DFT results

Crystal  Symmetry  System  measured  Theory  Remark  Result
intermetallic La4Zn4Al3In  Pm, monoclinic  -1.5% uniaxial deformation along [100]  -  GGA-PBEsol  -  average DOS within approximately ±0.4 eV of the Fermi level 0.624 states/eV per atom; strain energy Es 1.286 meV per atom; uniaxial tensile stress (negative in compression) -1.220 GPa
intermetallic Mo4Ru6CoNi  Cm, monoclinic  +0.75% uniaxial deformation along [001]  -  PET-OMAD-S (machine-learned potential)  -  V/N 13.6 Å³/atom
intermetallic Co2Ni2PtAl5  P2/m, monoclinic  -  -  SevenNet-l3i5 (machine-learned potential)  -  G_Hill 39.38 GPa; VRH-averaged elastic modulus E 109.8 GPa; Poisson's ratio (Hill) 0.394; vL (polycrystal) 5.473 km s⁻¹; aggregate shear-wave velocity VS 2.286 km s⁻¹; Debye temperature derived from elastic moduli 332.1 K
beta-magnesium pyrovanadate  -  -3% biaxial strain parallel to (001)  -  r2SCAN+D3(BJ)  doubtful  conduction-band effective mass 3.96 mₑ
zinc tin mercury sulfide Zn3SnHg2S6  P1, triclinic  -2.4% uniaxial deformation along [100]  -  HSE  -  a-axis length 6.565 Å; unit-cell edge length b 7.052 Å; cell parameter along the c axis 7.059 Å; crystal density 5.317 g/cm^3; mean NN distance 2.409 Å; shortest Sn–X distance (X in the first shell) 2.731 Å
nickel zinc arsenide Ni9ZnAs2  P4/mmm, tetragonal  -  -  SevenNet-0 (machine-learned potential)  -  stiffness matrix element C44 37.42 GPa; Poisson's ratio (Hill) 0.398; vL (polycrystal) 4.794 km s⁻¹; aggregate shear-wave velocity VS 1.972 km s⁻¹; Debye temperature derived from elastic moduli 295.1 K
LuO6SbSr2  C2/m, monoclinic  -  LuO6SbSr2 (cubic, Fm-3m): density = 6.9 g/cm³  r²SCAN  -  crystal density 6.823 g/cm^3; mean NN distance 2.115 Å; a-axis length 10.00 Å; unit-cell edge length b 5.799 Å; cell parameter along the c axis 5.836 Å; conventional-cell β 125.2 degrees
Pb2Hg2S3Te  Amm2  -  -  AM05  -  formation energy -0.34 eV per atom
Ge2S7Sc2  C2/m, monoclinic  -  -  MACE-MPA-0 (machine-learned potential)  -  V/N 24.0 Å³/atom
CdI2-type SiS2  P-3m1  -  SiS2 (Ibam): formation enthalpy = -250.6 kJ/mol (298 K)  mBEEF  doubtful: it includes the strain energy of another functional's geometry  formation energy -0.59 eV per atom
La2Cu2CSi2  C2/m  -  -  GGA-PBEsol  -  average DOS within approximately ±0.2 eV of the Fermi level 0.556 states/eV per atom
HfGeO4  Cm  -  -  GW (G₀W₀@PBEsol)  -  calculated direct band gap 5.151 eV
anticotunnite magnesium silicide  -  +1.6% uniaxial deformation along [001]  -  PET-OMat-S (machine-learned potential)  -  strain energy Es 1.571 meV per atom; uniaxial tensile stress (negative in compression) 1.509 GPa
S2Se2Te2Zr3  P-3m1, trigonal  -1% biaxial strain parallel to (0001)  -  DFT-LDA  -  average DOS within approximately ±0.2 eV of the Fermi level 0.244 states/eV per atom
CuRh5Al9  R3  at 3 GPa  -  GGA-PBEsol  -  average DOS within approximately ±0.4 eV of the Fermi level 0.427 states/eV per atom
titanium vanadium oxide Ti3VO8  Immm, orthorhombic  with the lattice vectors of HfTi3O8  -  r²SCAN  -  calculated electronic band gap 0.36 eV
intermetallic FeMn3Ni3  R3m, rhombohedral  -1.6% uniaxial deformation along [0001]  -  GGA-PBEsol  -  average DOS within approximately ±0.2 eV of the Fermi level 1.483 states/eV per atom; strain energy Es 3.927 meV per atom; uniaxial tensile stress (negative in compression) -7.826 GPa
Ag2S3Si  P2_1/c, monoclinic  +1% biaxial strain parallel to (001)  -  HSE  -  calculated direct band gap 2.751 eV
magnesium zinc indium oxide MgZnIn4O8  Amm2, orthorhombic  -  -  GGA-PBEsol  -  calculated direct band gap 1.144 eV
AsCdGa2O7P  R3, rhombohedral  -  -  TM  doubtful: it includes the strain energy of another functional's geometry  formation energy -1.57 eV per atom
calcium platinum boride CaPt6B2  P6/mmm, hexagonal  -  -  r²SCAN  -  average DOS within approximately ±0.2 eV of the Fermi level 0.285 states/eV per atom
La3Sb2Te  P-3m1, trigonal  -  -  TPSS  -  average DOS within approximately ±0.2 eV of the Fermi level 0.369 states/eV per atom
iron germanide Fe9Ge  C2/m, monoclinic  moments aligned ferromagnetically  -  GGA-PBEsol  -  spin polarisation of the electronic states near the Fermi level -1.10 %; largest atomic spin magnetic moment 2.326 μ_B
tetragonal yttrium dicarbide  -  -2% uniaxial deformation along [110]  unstrained YC2 (I4/mmm): volume = 13.95 Å³/atom (diffraction)  PET-OMat-S (machine-learned potential)  -  V/N 13.8 Å³/atom